First-principles data

β-indium(II) selenide, [11-20] axis strained uniaxially by -1% / r²SCAN+D4 / strain-induced change in total energy 0.578 meV atom⁻¹ / uniaxial normal stress (compression negative) -0.623 GPa
L12 PtCu3, under 3 GPa / DFT (LDA) (remark: without LO-TO splitting) / maximum zone-center phonon frequency (no LO-TO splitting) 255 cm^-1
Cd2MnCl6 (P-31m, No. 162) / MS2 / highest spin moment of any atom 4.538 Bohr magnetons
alpha-germanium(II) selenide, [010] axis strained by +1%, remaining dimensions unchanged / r²SCAN+rVV10 (remark: without LO-TO splitting) / maximum zone-center phonon frequency (no LO-TO splitting) 235 cm^-1; vs measured: unstrained GeSe (gamma, hexagonal layered, P63mc): highest zone-centre phonon = 269 cm⁻¹ (Raman spectroscopy)
In2AlP3 (P-3m1, No. 164) / DFT (r2SCAN) / DOS within ~0.2 eV of E_F 0.442 states/eV per atom / direction-averaged ω_p 5.132 eV / free-carrier plasma energy in the ab plane 5.018 eV / intraband plasma energy for polarisation parallel to the c axis 5.353 eV / direction-averaged ρλ 13.12 10⁻¹⁶ Ω m² / in-plane ρ_0 × λ (⊥ c) 13.55 10⁻¹⁶ Ω m²
NiCu3 (Pm-3m, No. 221) / DFT (r2SCAN) / lowest q = 0 optical phonon frequency ν_opt (minus sign if imaginary) 183.8 cm^-1
GeSi2 (I-4m2, No. 119), [001] axis strained by +2.4%, remaining dimensions unchanged / hybrid DFT (HSE06) / calculated direct band gap 1.311 eV
Cs3F2Cl (P-3m1, No. 164) / hybrid DFT (HSE06) / calculated electronic band gap 6.29 eV